Computed values

Calculations on orthorhombic PtCo₅Al₆ (space group Cmmm) with HSE06 yield a DOS near E_F (about ±0.4 eV) of 0.299 states/eV per atom, a spin polarization near the Fermi level of -22.29 % and a largest on-site spin moment of 1.405 μB. Calculations on tetragonal Co₅AlCu (space group I4mm) with PBEsol yield a net magnetic moment μ of 0.95 μB per atom. With r2SCAN, we obtain for cubic Ba₂LaSbO₆ (space group Fm3̄m) an effective mass of electrons of 0.54 m₀. With r2SCAN, we obtain for rock-salt NbC (space group Fm-3m) a C44 of 176.4 GPa, a ν_VRH of 0.225, a speed of sound (longitudinal, polycrystalline) of 8.758 km s⁻¹, a polycrystalline transverse sound velocity of 5.219 km s⁻¹ and an elastic Debye temperature θ_D of 767.6 K. When it is measured, the C44 is 150 GPa (rock salt, single crystal), the Poisson's ratio is 0.22 (cubic, 293 K) and the Debye temperature is 790 K (calorimetric, T³ term of the low-temperature heat capacity). With r2SCAN, we obtain for tetrataenite (NiFe) (+2.25% [110] uniaxial strain, lateral dimensions fixed) a DOS near E_F (about ±0.2 eV) of 0.637 states/eV per atom, an average Fermi velocity of 5.097 10⁵ m/s, a spin polarization near the Fermi level of -57.22 % and a largest on-site spin moment of 2.981 μB. Measurements on unstrained Fe0.5Ni0.5 (alloy, Fm-3m) find an ordered moment of 2.54 μB (single crystal, for Fe, 300 K, disordered, neutron scattering). With r2SCAN, we obtain for orthorhombic Sc₂Ge₃ (space group Immm) a ΔE_f of -0.67 eV atom⁻¹. Calculations on orthorhombic NaSr₂Pb₂B₃N₆ (space group Fmmm) with revTPSS (remark: doubtful) yield a hole conductivity effective mass (directional harmonic mean) of 0.537 m₀. Calculations on rhombohedral CaY₂ZrO₆ (space group R3) with HSE06 yield an average volume per atom of 14.0 Å³ per atom.